Calculated properties

Crystal; Symmetry; Case; Theory; Remark; Result; lab value
Li4PdCdIn2; R3m; neutral Cd monovacancy, supercell of 32 atoms; AM05; -; density of states within about 0.4 eV of the Fermi level 0.332 states/eV per atom; -
AlSb; P1; neutral Al on the Sb site (site 1 of 5), supercell of 30 atoms; DFT-PBE; -; density of states within about 0.4 eV of the Fermi level 0.461 states/eV per atom; -
HfTiTe4; P-3m1; Ta substitutional on Hf, 1 of 4 replaced; DFT-PBE; -; density of states within about 0.4 eV of the Fermi level 0.406 states/eV per atom; -
(100) PtNiGe2 surface; Pmn21; 7.2 Å thick film; DFT-PBEsol; -; density of states within about 0.4 eV of the Fermi level 0.511 states/eV per atom; -
MnVO4; Pmn21; -; DFT-PBE; -; "density of states within about 0.4 eV of the Fermi level 0.334 states/eV per atom; spin polarisation near the Fermi level 75.37 %; largest spin moment on one atom 2.471 μB"; -
NbMoN2; P-6m2; C substitutional on N (next to 3 Mo and 3 Nb), 25% C doping; revPBE; -; density of states within about 0.4 eV of the Fermi level 0.289 states/eV per atom; -
Cu3Al; P21/m; -; DFT-PBEsol; -; density of states within about 0.4 eV of the Fermi level 0.280 states/eV per atom; -
Hf4TiC5; C2/m; Mn substitutional on Hf (site 2 of 2), 1 of 12 replaced; DFT (r2SCAN); doubtful; "density of states within about 0.4 eV of the Fermi level 0.134 states/eV per atom; net spin moment of the cell 2.731 μB; largest spin moment on one atom 2.806 μB"; -
PdTeSe; P3m1; neutral Pd monovacancy, supercell of 27 atoms; DFT-PBE; -; density of states within about 0.4 eV of the Fermi level 0.445 states/eV per atom; -
rock-salt NbC; Fm-3m; -; revPBE; -; "density of states within about 0.4 eV of the Fermi level 0.374 states/eV per atom; shear modulus (Hill average) 193.2 GPa; Young's modulus (Hill average) 476.7 GPa; elastic constant C11 618.8 GPa; elastic constant C12 137.4 GPa; elastic constant C44 166.8 GPa"; shear modulus 200 GPa (cubic, 293 K), Young's modulus 488 GPa (room-temperature experiment of Brown et al. 1966), C11 620 GPa (rock salt, single crystal), C12 200 GPa (rock salt, single crystal), C44 150 GPa (rock salt, single crystal)
Ti2AlC MAX phase; -; Si substitutional on Al, 1 of 8 replaced; DFT-PBE; -; density of states within about 0.4 eV of the Fermi level 0.389 states/eV per atom; -
Zr4C3N; R-3m; -; DFT (r2SCAN); -; density of states within about 0.4 eV of the Fermi level 0.158 states/eV per atom; -
L11 PtPd; R-3m; neutral Pd vacancy, 32-atom cell; DFT (LDA); doubtful; density of states within about 0.4 eV of the Fermi level 1.520 states/eV per atom; -
Re2C; P63/mmc; neutral Re monovacancy, supercell of 24 atoms; DFT (r2SCAN); -; density of states within about 0.4 eV of the Fermi level 0.356 states/eV per atom; -
InAu2Bi; P-6m2; Ag substituting for In, 12.5% Ag; DFT (r2SCAN); -; density of states within about 0.4 eV of the Fermi level 0.302 states/eV per atom; -
A15 Nb3In; -; neutral In monovacancy, supercell of 32 atoms; DFT-PBEsol; -; density of states within about 0.4 eV of the Fermi level 1.328 states/eV per atom; -